First-principles data

## BaHfO6SrTi (F-43m)
PBEsol results
cell volume per atom: 13 Å³ per atom

## Ge5Se7Sn3Te (Pm)
LDA results
cell volume per atom: 24 Å³ per atom

## CdI2-type platinum(IV) selenide
PBE+D3(BJ) results
cell volume per atom: 20 Å³ per atom
experiment: volume = 20.18 Å³/atom (diffraction)

## GeSnV6 (Pm-3)
SevenNet-0 (machine-learned potential) results
cell volume per atom: 14 Å³ per atom